Calculated properties

LiInO2 (space group R3m) by TM → enthalpy of formation -1.76 eV atom⁻¹
Ca4La2AlInO2 (space group I4/mmm) by AM05 (remark: doubtful: the cell and its end members may not have kept one structure) → Ca2LaAlO–Ca2LaInO mixing energy (P4/mmm endmembers as reference) 0.855 meV/atom
alpha-quartz GeO2 by PET-MAD-S 1.6 (machine-learned potential) (remark: without LO-TO splitting) → highest optical phonon frequency at Γ 932 1/cm [experiment: highest zone-centre phonon = 960 cm⁻¹ (Raman)]
Cd4HgSe5 (space group R3m), at 2 GPa by Stillinger-Weber (force field) → mean atomic volume 26.8 Å3/atom
Sc2HfGa (space group P4/mmm) by optB86b-vdW → mean atomic volume 20.5 Å3/atom
TiAl2Si (space group I-4m2) by MACE-MPA-0 (machine-learned potential) → mean atomic volume 14.8 Å3/atom
LaCo2B2 (space group I4/mmm) by BEEF-vdW → lowest zone-centre optic mode frequency (negative when imaginary) 126.7 1/cm
MgTl2SeSTe2 (space group P1) by r²SCAN → lowest zone-centre optic mode frequency (negative when imaginary) 42.10 1/cm
MgZr3N (space group Pmmm), at 12 GPa by MACE-MPA-0 (machine-learned potential) (remark: without LO-TO splitting) → highest optical phonon frequency at Γ 515 1/cm
Al2TeSe4 (space group I4/m) by SOGGA → mean atomic volume 24.3 Å3/atom
V5Si (space group Cmmm), at 1.5 GPa by HISS → calculated bandgap 0.00 eV
MnAuNi (space group I4mm) by HSE06 (remark: not the ground state) → lowest zone-centre optic mode frequency (negative when imaginary) 133.8 1/cm
MnAl5 (space group P-62m), +1.5% biaxial strain in the (0001) plane by GGA-PBEsol → average in-plane stress (tensile positive) 3.826 GPa
HfMo2O8 (space group P-3m1), -1.2% biaxial strain in the (0001) plane by r2SCAN+rVV10 (remark: doubtful: it relaxed to a cell whose proportions differ from the given one's by over 8%) → mean atomic volume 15.4 Å3/atom
TeAsBr (space group P3m1) by HSE06+D3 → density ρ 5.445 g/cm³, mean nearest-neighbour distance 2.791 angstrom, lattice parameter a 3.924 angstrom, unit cell dimension c 6.458 angstrom, mean bond length between the Br site and its 3 nearest neighbours 2.864 angstrom
Hf2WSb (space group P4/mmm) by rVV10 → mean atomic volume 20.5 Å3/atom
V2MoCo9 (space group P-3m1) by r²SCAN → density ρ 9.376 g/cm³, mean nearest-neighbour distance 2.459 angstrom, lattice parameter a 4.955 angstrom, unit cell dimension c 6.066 angstrom, mean bond length at the V site for 12-fold coordination 2.472 angstrom, mean bond length at the Mo site for 12-fold coordination 2.488 angstrom
Zn5NiO6 (space group C2/m) by GGA-PBEsol → lowest zone-centre optic mode frequency (negative when imaginary) 133.8 1/cm
Mo3AsP2 (space group P-6m2) by PET-OMat-S (machine-learned potential) → enthalpy of formation -0.53 eV atom⁻¹
InAlP2 (space group P-4m2), at 1 GPa by r²SCAN → calculated min. direct gap 1.754 eV [experiment: Al0.5In0.5P (alloy, F-43m): smallest direct gap = 2.69 eV (film, 5 K)]
Sr2Ir2GaGe (space group P4mm) by HSE06 (remark: doubtful: it includes the strain energy of another functional's geometry) → enthalpy of formation -0.64 eV atom⁻¹
HfZrGe2O8 (space group I-4) by GGA-PBEsol → mean atomic volume 10.3 Å3/atom
Cu2CdGeSeTe3 (space group Cm), +1.5% biaxial strain in the (001) plane by GGA-PBEsol (remark: without LO-TO splitting) → highest optical phonon frequency at Γ 230 1/cm
AlPt2Ga (space group I4/mmm) by PET-OMat-S (machine-learned potential) → elastic stiffness constant C11 219.7 GPa, elastic stiffness constant C12 120.8 GPa, elastic stiffness constant C13 171.4 GPa, elastic stiffness constant C33 167.9 GPa, elastic stiffness constant C44 49.65 GPa
Zr4Al (space group I4/m) by optB88-vdW → enthalpy of formation -0.19 eV atom⁻¹
Al3PAs2 (space group Imm2) by TASK → hole effective mass (harmonic mean over directions) 0.368 m_0
rhombohedral Bi2Te3 (space group R-3m), -1.5% uniaxial strain along [11-20] by SevenNet-l3i5+D3(BJ) (machine-learned potential) (remark: without LO-TO splitting) → highest optical phonon frequency at Γ 140 1/cm [experiment: unstrained Bi2Te3 (rhombohedral, R-3m): highest zone-centre phonon = 133 cm⁻¹ (300 K, Raman)]
Sc3As2S (space group Immm) by LDA → lowest zone-centre optic mode frequency (negative when imaginary) 114.4 1/cm
BeZn4S5 (space group I-4m2), +2.4% biaxial strain in the (001) plane by PET-OMAD-S+D3(BJ) (machine-learned potential) → E(ε) − E(0) 6.148 meV/atom, average in-plane stress (tensile positive) 2.269 GPa
MnAu5 (space group P-62m), at 6 GPa by r²SCAN → mean atomic volume 16.6 Å3/atom
Pb2Cd2S3Te (space group Pm) by LDA → hole effective mass (harmonic mean over directions) 0.425 m_0, GH 11.09 GPa, isotropic Young's modulus in the Voigt–Reuss–Hill (VRH) scheme 30.28 GPa, Hill-averaged Poisson ratio 0.365, longitudinal wave speed cL in a polycrystal 2.864 km s⁻¹
CeSnO4 (space group P4/mmm), 1 + 1 superlattice by HSE06 (remark: doubtful) → hole effective mass (harmonic mean over directions) 0.847 m_0